| Compound | Space group | Case | Method | Calculated VBM–CBM gap [eV] | observed |
|---|---|---|---|---|---|
| (11-20)-oriented Ga2NAs surface | R3m | 7.3 Å thin film | GGA-PBE | 0.5 | - |
| (100)-oriented MoGaAs surface | I4mm | 4.9 Å thin film | RPBE | 0.0 | - |
| (11-20)-oriented ordered Ga0.5Al0.5N surface | P3m1 | 4.8 Å thin film | HSE06@PBE | 2.7 | - |
| 4H-CdI2 | P6_3mc | - | HSE06@PBE | 3.1 | band gap = 3.2 eV (an indirect gap, at an unstated temperature, by optical absorption, on a single crystal) |
| TlInS2-II | R-3m | - | HSE06 hybrid DFT | 1.1 | TlInS2 (monoclinic layered, C2/c): band gap = 2.23 eV (300 K, optical measurements) |
| WSeS | P-3m1 | - | HSE06@PBE | 1.2 | WSeS (P3m1): optical gap = 1.89 eV (film, 1 layer, 4 K, reflectance contrast and photoluminescence) |
| Zn3Tl3AlGa2O12 | Cm | - | WC | 0.5 | - |
| Bi2O2Te | I4/mmm | (101) surface, 3.8 Å film | GGA-PBEsol | 0.9 | - |
| (001)-oriented MgAl surface | P2/m | 15.1 Å thin film | GGA-PBE | 0.0 | bulk MgAl (phase not stated): band gap = 0 eV (metallic, no gap) |
| GaInN2 | R-3m | - | GGA-PBE | 0.6 | In0.5Ga0.5N (alloy, wurtzite, P63mc): band gap = 1.75 eV (film, 295 K, optical absorption) |
| ordered Hf0.25Ti0.75O2 | Immm | - | HSE06 hybrid DFT | 3.5 | - |
| In2GaAlN4 | Cm | - | HSE06@PBE | 1.7 | - |